Calculated properties

Q: What does r2SCAN+D4 give for Mg3Zn2CdS3Se3 (P31m) (remark: without LO-TO splitting)?
A: The highest zone-center phonon is 347 cm-1.

Q: What does rSCAN give for δ2-molybdenum mononitride (under uniaxial strain of +2% in the [1-100] direction)?
A: The density of states within about 0.2 eV of the Fermi level is 0.445 states/eV per atom and the mean Fermi velocity is 7.189 10⁵ m/s.

Q: What does DFT (LDA) give for vanadium manganese carbide (VMn7C2) (P4/mmm) (remark: doubtful)?
A: The magnetic moment is 0.0 μB/atom.

Q: What does DFT (r2SCAN) give for ordered SrHf0.5Zr0.5O3 (Amm2) (remark: doubtful)?
A: The hole mass (harmonic mean over directions) is 1.389 m_e.

Q: What does DFT (LDA) give for manganese silicide (Mn5Si3) (P6_3/mcm) (under uniaxial strain of -1% in the [11-20] direction)?
A: The volume is 10 Å³/atom.
In the lab, unstrained Mn5Si3 (P63/mcm) shows a volume of 12.44 Å³/atom (diffraction).

Task: estimate the DFT-PBE result for In2AlSb3 (P3m1).
Answer: computed smallest direct gap 0.178 eV

Q: What does DFT-PBEsol give for barium yttrium indium selenide (Ba2YInSe5) (Cmc2_1)?
A: The volume is 29 Å³/atom.
As measured, it has a volume of 29.37 Å³/atom (153 K, diffraction).

Q: What does DFT-PBEsol give for lead beryllium oxide (PbBe3O4) (P-62c)?
A: The formation energy is -2.3 eV/atom.

Q: What does DFT (r2SCAN) give for BaPt5 (P6/mmm)?
A: The volume is 19 Å³/atom.

Task: estimate the DFT-PBE result for molybdenum manganese nitride (Mo3MnN4) (P2/m).
Answer: density 8.578 g/cm³, mean distance to the nearest neighbour 2.116 Å, lattice constant a 4.893 Å, lattice constant b 2.838 Å, lattice constant c 5.561 Å and β of the conventional cell 90.04 °

Task: estimate the SevenNet-0+D3(BJ) (machine-learned potential) result for strontium hafnium tin oxide (Sr2HfSnO6) (C2/m).
Answer: volume 14 Å³/atom

Q: What does DFT (r2SCAN) give for Cu4SnIn intermetallic (F-43m) (at 8 GPa)?
A: The density is 9.539 g/cm³, the mean distance to the nearest neighbour is 2.606 Å and the mean distance from the Cu site to its first shell of neighbours is 2.609 Å.

Task: estimate the PBE+U result for cesium potassium manganese oxide (Cs2K4Mn2O5) (P4_2/mnm).
Answer: largest spin moment on one atom 4.400 μB

Q: What does DFT (LDA) give for BaSrIrO4 (I4mm)?
A: The density of states within about 0.2 eV of the Fermi level is 0.524 states/eV per atom.

Q: What does DFT-PBEsol give for ZrSn3Se8 (R-3m)?
A: The elastic constant C44 is 15.14 GPa.

Q: What does DFT (r2SCAN) give for lanthanum nickel silicide (LaNi2Si) (R-3m) (sheared by +1.12% between the [0001] and [11-20] axes)?
A: The density of states within about 0.2 eV of the Fermi level is 0.611 states/eV per atom, the mean Fermi velocity is 4.568 10⁵ m/s, the energy relative to the unstrained cell is 0.061 meV/atom and the shear stress is 0.111 GPa.

Task: estimate the DFT-PBEsol result for zinc metasilicate (Ibam) (-1.5% isotropic strain within the (001) plane).
Answer: volume 14 Å³/atom
In experiments on unstrained ZnSiO3 (C2/c), the volume is 11.05 Å³/atom (diffraction).

Task: estimate the revPBE+D3(BJ) result for magnesium copper oxide (MgCu2O4) (I4_1/a) (at 6 GPa).
Answer: hole mass (harmonic mean over directions) 2.815 m_e

Task: estimate the DFT-PBEsol result for Ti4C3N (Pm-3m) (+1.6% biaxial strain in the (001) plane).
Answer: volume 10 Å³/atom

Task: estimate the r2SCAN+rVV10 result for Ge2Ga2Te5 (P-3m1) ((0001) plane strained biaxially by +3%, remaining dimensions unchanged).
Answer: density of states within about 0.2 eV of the Fermi level 0.335 states/eV per atom and mean in-plane stress, positive in tension 3.019 GPa

Task: estimate the DFT-PBEsol result for ordered Sc0.5Al0.5N (C2/m) (+2% isotropic strain within the (001) plane).
Answer: energy relative to the unstrained cell 10.74 meV/atom and mean in-plane stress, positive in tension 8.566 GPa

Q: What does DFT (r2SCAN) give for MnGeCl6 (R3) (remark: doubtful: it includes the strain energy of another functional's geometry)?
A: The formation energy is -1.2 eV/atom.

Q: What does PET-MAD-S 1.6 (machine-learned potential) give for rutile germanium(IV) oxide (remark: without LO-TO splitting)?
A: The highest zone-center phonon is 842 cm-1.
In the lab, GeO2 (P42/mnm) shows a highest zone-centre phonon of 873 cm⁻¹ (rutile-type, 300 K, micro-Raman spectroscopy).

Task: estimate the DFT (r2SCAN) result for In2NP (P3m1) (+1.6% isotropic strain within the (10-10) plane).
Answer: density of states within about 0.2 eV of the Fermi level 0.101 states/eV per atom, energy relative to the unstrained cell 4.771 meV/atom and mean in-plane stress, positive in tension 2.426 GPa